Ga3GeCN3 in Pm by r²SCAN+D3(BJ)-ATM -> cell volume per atom 11.4 Å3/atom
Ti2V2Ru in R-3m by r2SCAN -> cell volume per atom 14.4 Å3/atom
rhombohedral YGaCO in R-3m, No. 166, -4.5% uniaxial strain along [1-100] by r2SCAN -> cell volume per atom 13.3 Å3/atom
L12 Pt3Ti in Pm-3m by PET-MAD-S 1.6 (machine-learned potential) -> cell volume per atom 15.0 Å3/atom [experimental value: volume = 14.80 Å³/atom (diffraction)]
orthorhombic K2Li4BiAs in Pmm2, No. 25 by MS2 -> cell volume per atom 25.9 Å3/atom
orthorhombic NbSi in Cmcm, No. 63 by PBEsol -> cell volume per atom 15.1 Å3/atom
hexagonal Pt2B in P63/mmc, No. 194 by SCAN -> cell volume per atom 12.4 Å3/atom
trigonal BaPb2 in P-3m1, No. 164 by PBEsol -> cell volume per atom 36.4 Å3/atom
monoclinic GaAl2InPAs3 in Pm, No. 6 by HISS -> cell volume per atom 23.1 Å3/atom
tetragonal La2CuGeAl6 in P4mm, No. 99 by WC -> cell volume per atom 19.8 Å3/atom
cubic ScAgCuAl in F-43m, No. 216 by LAK -> cell volume per atom 17.0 Å3/atom
rhombohedral Pd3Mg in R-3m, No. 166 by AM05 -> cell volume per atom 14.9 Å3/atom
monoclinic K3BrCl2F6 in C2/m, No. 12 by HSE06 -> cell volume per atom 23.8 Å3/atom
tetragonal scheelite bismuth vanadate by CAM-B3LYP -> cell volume per atom 12.7 Å3/atom [experimental value: BiVO4 (Pbcn): volume = 13.44 Å³/atom (diffraction)]
tetragonal W2S in P4/nmm, No. 129 by HSE06+D3(BJ) -> cell volume per atom 15.2 Å3/atom
NbRuCu in I4mm by PBEsol -> cell volume per atom 14.3 Å3/atom